Computed values

## monoclinic MoMnB8 (#10)
SevenNet-l3i5 (machine-learned potential) results
bulk modulus B: 230 GPa

## orthorhombic RuNbO4 (#65), under 5 GPa pressure
PET-OMat-S (machine-learned potential) results
average volume per atom: 11.3 Å³ per atom

## trigonal RuCo2Si6 (#164)
DFT (r2SCAN) results
remark: doubtful: it includes the strain energy of another functional's geometry
enthalpy of formation: -0.36 eV per atom

## rock salt ZnTe
DFT-PBEsol results
average volume per atom: 22.5 Å³ per atom
measured: ZnTe (F-43m): volume = 28.08 Å³/atom (diffraction)

## full-Heusler Ni2MnSn
DFT-PBE results
magnetization M: 1.02 Bohr magnetons per atom
measured: saturation moment per atom = 1.012 μB (saturation magnetisation)

## LuNiSi (Pnma)
DFT-PBE results
maximum local spin moment: 0.000 μB

## WMo3S6Se2 (P3m1)
PET-OMAD-S+D3(BJ) (machine-learned potential) results
average volume per atom: 16.9 Å³ per atom

## cubic CuGaCr4S8 (#216), -1% axial strain in the [111] direction
DFT-PBE results
maximum local spin moment: 2.662 μB
E_strain: 0.727 meV/atom
measured: unstrained CuGaCr4S8 (F-43m): ordered moment = 2.47 μB (for Cr, 2 K, powder neutron diffraction)

## MoHg7 (Fm-3m)
DFT-PBEsol results
remark: doubtful
density of states N(E) averaged over approximately EF ± 0.2 eV: 0.281 states/eV per atom

## cubic Ta3Ni2Si (#227), under 2.5 GPa pressure
DFT-PBEsol results
remark: doubtful: the average over energy may be far from the value at the Fermi level itself, and can even change the other way
density of states N(E) averaged over approximately EF ± 0.4 eV: 0.833 states/eV per atom

## rhombohedral ordered CoGe0.25Si0.75 (#146)
GFN1-xTB (tight binding) results
average volume per atom: 11.6 Å³ per atom

## tetragonal Bi2IrCoO6 (#99)
MACE-MPA-0 (machine-learned potential) results
remark: doubtful: it relaxed to a cell whose proportions differ from the given one's by over 8%
minimum optical phonon frequency ω_min at the Γ point (imaginary modes negative): -114.4 cm⁻¹

## In5N2Sb3 (I-4m2)
SevenNet-0 (machine-learned potential) results
remark: doubtful: it relaxed to a cell whose proportions differ from the given one's by over 8%
modulus of rigidity (Hill average): 3.60 GPa
E_Hill: 10.57 GPa
C11: 57.50 GPa
C12: 55.36 GPa
C13: 52.51 GPa
C33: 62.46 GPa

## Y2ZrO5 (C2/c), +0.75% biaxial strain in the (001) plane
DFT-PBEsol results
average volume per atom: 14.1 Å³ per atom

## hexagonal Sr3CrN3 (#176), under 5 GPa pressure
DFT-PBE results
average volume per atom: 18.4 Å³ per atom

## Hg2AsI (R3m), +1.6% biaxial strain in the (0001) plane, other dimensions held
PET-MAD-S 1.6 (machine-learned potential) results
E_strain: 4.428 meV/atom
mean in-plane stress σ∥ (positive = tensile): 1.274 GPa

## tetragonal VNbO4 (#119), -1% isotropic strain within the (001) plane
DFT-PBEsol results
magnetization M: 0.30 Bohr magnetons per atom

## monoclinic TaNbO5 (#6), +0.75% axial strain in the [001] direction
DFT-PBE results
remark: doubtful: the cell's symmetry or starting geometry may have kept it from a lower structure
hole eff. mass (directional harmonic avg.): 2.195 m0
E_strain: 0.246 meV/atom
uniaxial stress (tension positive): 0.805 GPa

## orthorhombic AgCuNiSn (#31)
rev-vdW-DF2 results
enthalpy of formation: -0.01 eV per atom

## rutile TiO2 (#136)
MACE-MPA-0 (machine-learned potential) results
remark: without LO-TO splitting
highest Γ-point phonon frequency: 761 cm⁻¹
measured: highest zone-centre phonon = 826 cm⁻¹ (rutile, single crystal, B2g mode)

## monoclinic Co2PdNiGe4 (#6)
vdW-DF-cx results
computed band-gap energy: 0.00 eV

## Ba2Zr2Hf3O12 (R-3)
DFT (r2SCAN) results
remark: doubtful: it includes the strain energy of another functional's geometry
enthalpy of formation: -3.68 eV per atom

## orthorhombic Na6CSe (#47), fixed Na6CS cell
DFT-PBEsol results
computed band-gap energy: 0.00 eV

## Li2ZrWO6 (R3)
HSE06@PBE results
computed band-gap energy: 5.06 eV